BaMgInAl2 (space group Imm2) / r2SCAN / plasma frequency ωp: 3.83 eV / Fermi-surface rms average of vF: 6.44 ×10⁵ m/s / interconnect figure of merit ρλ: 23.6 ×10⁻¹⁶ Ω m² / ħω_p,min: 2.62 eV / maximum plasma energy ħω_p: 4.46 eV / best-axis ρλ: 17.7 ×10⁻¹⁶ Ω m²
Au3Zn4 (space group R-3m) / r2SCAN / plasma frequency ωp: 6.96 eV / Fermi-surface rms average of vF: 11.0 ×10⁵ m/s / interconnect figure of merit ρλ: 11.9 ×10⁻¹⁶ Ω m² / ħω_p,min: 5.72 eV / maximum plasma energy ħω_p: 7.51 eV / best-axis ρλ: 10.7 ×10⁻¹⁶ Ω m²
V12MoGe3 (space group Pmmm) / r2SCAN / plasma frequency ωp: 2.22 eV / Fermi-surface rms average of vF: 1.60 ×10⁵ m/s / interconnect figure of merit ρλ: 17.4 ×10⁻¹⁶ Ω m² / ħω_p,min: 2.07 eV / maximum plasma energy ħω_p: 2.43 eV / best-axis ρλ: 15.7 ×10⁻¹⁶ Ω m²
KNaN (space group C2/m) / r2SCAN+rVV10 / plasma frequency ωp: 3.16 eV / Fermi-surface rms average of vF: 5.79 ×10⁵ m/s / interconnect figure of merit ρλ: 32.1 ×10⁻¹⁶ Ω m² / ħω_p,min: 0.93 eV / maximum plasma energy ħω_p: 3.85 eV / best-axis ρλ: 20.6 ×10⁻¹⁶ Ω m²
Mg7In2Ga (space group P3m1) / r2SCAN / plasma frequency ωp: 4.55 eV / Fermi-surface rms average of vF: 7.58 ×10⁵ m/s / interconnect figure of merit ρλ: 18.9 ×10⁻¹⁶ Ω m² / ħω_p,min: 4.09 eV / maximum plasma energy ħω_p: 4.76 eV / best-axis ρλ: 17.2 ×10⁻¹⁶ Ω m²
La2Ag2Au (space group Amm2) / r2SCAN / plasma frequency ωp: 3.67 eV / Fermi-surface rms average of vF: 4.49 ×10⁵ m/s / interconnect figure of merit ρλ: 17.2 ×10⁻¹⁶ Ω m² / ħω_p,min: 3.54 eV / maximum plasma energy ħω_p: 3.74 eV / best-axis ρλ: 16.5 ×10⁻¹⁶ Ω m²
Sr6In2O (space group Fm-3m) / r2SCAN / plasma frequency ωp: 2.47 eV / Fermi-surface rms average of vF: 3.36 ×10⁵ m/s / interconnect figure of merit ρλ: 33.0 ×10⁻¹⁶ Ω m² / spin polarisation of the current: -14 %
YZnGa (space group Immm) / r2SCAN / plasma frequency ωp: 4.42 eV / Fermi-surface rms average of vF: 5.13 ×10⁵ m/s / interconnect figure of merit ρλ: 14.1 ×10⁻¹⁶ Ω m² / ħω_p,min: 3.94 eV / maximum plasma energy ħω_p: 4.72 eV / best-axis ρλ: 12.1 ×10⁻¹⁶ Ω m²
Fe4Ni7Pt (space group P-1) / r2SCAN / plasma frequency ωp: 5.28 eV / Fermi-surface rms average of vF: 4.05 ×10⁵ m/s / interconnect figure of merit ρλ: 11.1 ×10⁻¹⁶ Ω m² / ħω_p,min: 5.09 eV / maximum plasma energy ħω_p: 5.42 eV / best-axis ρλ: 10.1 ×10⁻¹⁶ Ω m²
RuBr3F (space group P2/c) / r2SCAN+rVV10 / plasma frequency ωp: 1.37 eV / Fermi-surface rms average of vF: 2.10 ×10⁵ m/s / interconnect figure of merit ρλ: 90.6 ×10⁻¹⁶ Ω m² / ħω_p,min: 0.38 eV / maximum plasma energy ħω_p: 2.29 eV / best-axis ρλ: 42.5 ×10⁻¹⁶ Ω m²
Y2CoPt (space group Pmc21) / r2SCAN / plasma frequency ωp: 1.60 eV / Fermi-surface rms average of vF: 1.88 ×10⁵ m/s / interconnect figure of merit ρλ: 39.9 ×10⁻¹⁶ Ω m² / ħω_p,min: 1.16 eV / maximum plasma energy ħω_p: 2.13 eV / best-axis ρλ: 22.9 ×10⁻¹⁶ Ω m²
SrPd6In6 (space group Immm) / r2SCAN / plasma frequency ωp: 4.19 eV / Fermi-surface rms average of vF: 4.83 ×10⁵ m/s / interconnect figure of merit ρλ: 15.6 ×10⁻¹⁶ Ω m² / ħω_p,min: 3.21 eV / maximum plasma energy ħω_p: 5.48 eV / best-axis ρλ: 10.5 ×10⁻¹⁶ Ω m²
HfMn8Al3 (space group P3m1) / r2SCAN / plasma frequency ωp: 1.19 eV / Fermi-surface rms average of vF: 1.07 ×10⁵ m/s / interconnect figure of merit ρλ: 40.5 ×10⁻¹⁶ Ω m² / ħω_p,min: 1.14 eV / maximum plasma energy ħω_p: 1.28 eV / best-axis ρλ: 37.2 ×10⁻¹⁶ Ω m²
Pd4Sb (space group P-1) / r2SCAN / plasma frequency ωp: 4.67 eV / Fermi-surface rms average of vF: 5.47 ×10⁵ m/s / interconnect figure of merit ρλ: 12.9 ×10⁻¹⁶ Ω m² / ħω_p,min: 4.05 eV / maximum plasma energy ħω_p: 5.09 eV / best-axis ρλ: 11.4 ×10⁻¹⁶ Ω m²
Y3Au2Al7 (space group R-3m) / r2SCAN / plasma frequency ωp: 3.90 eV / Fermi-surface rms average of vF: 5.68 ×10⁵ m/s / interconnect figure of merit ρλ: 19.7 ×10⁻¹⁶ Ω m² / ħω_p,min: 3.31 eV / maximum plasma energy ħω_p: 4.16 eV / best-axis ρλ: 17.4 ×10⁻¹⁶ Ω m²
Zr2PTe2 (space group R-3m) / r2SCAN+rVV10 / plasma frequency ωp: 3.64 eV / Fermi-surface rms average of vF: 6.21 ×10⁵ m/s / interconnect figure of merit ρλ: 23.5 ×10⁻¹⁶ Ω m² / ħω_p,min: 1.93 eV / maximum plasma energy ħω_p: 4.25 eV / best-axis ρλ: 17.2 ×10⁻¹⁶ Ω m²
Nb2NiTe2Se4 (space group C2/m) / r2SCAN+rVV10 / plasma frequency ωp: 1.95 eV / Fermi-surface rms average of vF: 3.79 ×10⁵ m/s / interconnect figure of merit ρλ: 50.7 ×10⁻¹⁶ Ω m² / ħω_p,min: 0.60 eV / maximum plasma energy ħω_p: 3.09 eV / best-axis ρλ: 21.3 ×10⁻¹⁶ Ω m²
TaCoRhCu (space group Pmmm) / r2SCAN / plasma frequency ωp: 3.15 eV / Fermi-surface rms average of vF: 5.53 ×10⁵ m/s / interconnect figure of merit ρλ: 29.9 ×10⁻¹⁶ Ω m² / ħω_p,min: 2.88 eV / maximum plasma energy ħω_p: 3.31 eV / best-axis ρλ: 27.4 ×10⁻¹⁶ Ω m²
YScAl2 (space group P4/mmm) / r2SCAN / plasma frequency ωp: 3.67 eV / Fermi-surface rms average of vF: 5.32 ×10⁵ m/s / interconnect figure of merit ρλ: 20.5 ×10⁻¹⁶ Ω m²
AgZnGa (space group C2/m) / r2SCAN / plasma frequency ωp: 7.17 eV / Fermi-surface rms average of vF: 10.8 ×10⁵ m/s / interconnect figure of merit ρλ: 10.8 ×10⁻¹⁶ Ω m² / ħω_p,min: 6.77 eV / maximum plasma energy ħω_p: 7.58 eV / best-axis ρλ: 9.92 ×10⁻¹⁶ Ω m²
BiCu3Ni4O12 (space group Im-3) / r2SCAN+U / plasma frequency ωp: 2.42 eV / Fermi-surface rms average of vF: 3.43 ×10⁵ m/s / interconnect figure of merit ρλ: 32.5 ×10⁻¹⁶ Ω m² / spin polarisation of the current: 100 %
Ta2CSeS (space group P3m1) / r2SCAN+rVV10 / plasma frequency ωp: 3.47 eV / Fermi-surface rms average of vF: 6.46 ×10⁵ m/s / interconnect figure of merit ρλ: 27.7 ×10⁻¹⁶ Ω m² / ħω_p,min: 0.78 eV / maximum plasma energy ħω_p: 4.22 eV / best-axis ρλ: 18.8 ×10⁻¹⁶ Ω m²
Zr5Si3S (space group P63/mcm) / r2SCAN / plasma frequency ωp: 2.60 eV / Fermi-surface rms average of vF: 3.75 ×10⁵ m/s / interconnect figure of merit ρλ: 28.9 ×10⁻¹⁶ Ω m² / ħω_p,min: 2.29 eV / maximum plasma energy ħω_p: 3.13 eV / best-axis ρλ: 20.2 ×10⁻¹⁶ Ω m²
TiFeCuAl (space group F-43m) / r2SCAN / plasma frequency ωp: 3.88 eV / Fermi-surface rms average of vF: 3.51 ×10⁵ m/s / interconnect figure of merit ρλ: 12.4 ×10⁻¹⁶ Ω m²
MnPt5Cu2 (space group I4/mmm) / r2SCAN / plasma frequency ωp: 4.56 eV / Fermi-surface rms average of vF: 4.44 ×10⁵ m/s / interconnect figure of merit ρλ: 13.0 ×10⁻¹⁶ Ω m² / ħω_p,min: 3.79 eV / maximum plasma energy ħω_p: 4.90 eV / best-axis ρλ: 11.1 ×10⁻¹⁶ Ω m²
Cu2AlSe2S (space group Cc) / r2SCAN / plasma frequency ωp: 2.37 eV / Fermi-surface rms average of vF: 2.70 ×10⁵ m/s / interconnect figure of merit ρλ: 26.0 ×10⁻¹⁶ Ω m² / ħω_p,min: 2.06 eV / maximum plasma energy ħω_p: 2.71 eV / best-axis ρλ: 19.2 ×10⁻¹⁶ Ω m²
SrPdAuIn2 (space group P4/nmm) / r2SCAN / plasma frequency ωp: 4.81 eV / Fermi-surface rms average of vF: 6.91 ×10⁵ m/s / interconnect figure of merit ρλ: 15.9 ×10⁻¹⁶ Ω m² / ħω_p,min: 3.49 eV / maximum plasma energy ħω_p: 5.35 eV / best-axis ρλ: 12.7 ×10⁻¹⁶ Ω m²
Zr2Co2Ir (space group Immm) / r2SCAN / plasma frequency ωp: 3.04 eV / Fermi-surface rms average of vF: 2.74 ×10⁵ m/s / interconnect figure of merit ρλ: 15.5 ×10⁻¹⁶ Ω m² / ħω_p,min: 2.72 eV / maximum plasma energy ħω_p: 3.32 eV / best-axis ρλ: 13.7 ×10⁻¹⁶ Ω m²
Ni2Pt9Zn (space group P4/mmm) / r2SCAN / plasma frequency ωp: 4.28 eV / Fermi-surface rms average of vF: 3.12 ×10⁵ m/s / interconnect figure of merit ρλ: 9.30 ×10⁻¹⁶ Ω m² / ħω_p,min: 3.62 eV / maximum plasma energy ħω_p: 4.58 eV / best-axis ρλ: 8.13 ×10⁻¹⁶ Ω m²
La2Sc2CBi2 (space group I4/mmm) / r2SCAN+rVV10 / plasma frequency ωp: 2.52 eV / Fermi-surface rms average of vF: 3.19 ×10⁵ m/s / interconnect figure of merit ρλ: 27.5 ×10⁻¹⁶ Ω m² / ħω_p,min: 2.27 eV / maximum plasma energy ħω_p: 2.63 eV / best-axis ρλ: 26.5 ×10⁻¹⁶ Ω m²
palladium ditelluride (space group Cmce) / r2SCAN+rVV10 / plasma frequency ωp: 4.22 eV / Fermi-surface rms average of vF: 6.24 ×10⁵ m/s / interconnect figure of merit ρλ: 18.4 ×10⁻¹⁶ Ω m² / ħω_p,min: 3.31 eV / maximum plasma energy ħω_p: 4.83 eV / best-axis ρλ: 14.7 ×10⁻¹⁶ Ω m²; vs measured: PdTe2 (P-3m1): plasma energy 4.5 eV (roughly, in the basal plane, at a low temperature, from the optical conductivity's spectral weight, on a single crystal)
rocksalt neodymium bismuthide / r2SCAN+rVV10 / plasma frequency ωp: 2.31 eV / Fermi-surface rms average of vF: 7.58 ×10⁵ m/s / interconnect figure of merit ρλ: 71.3 ×10⁻¹⁶ Ω m²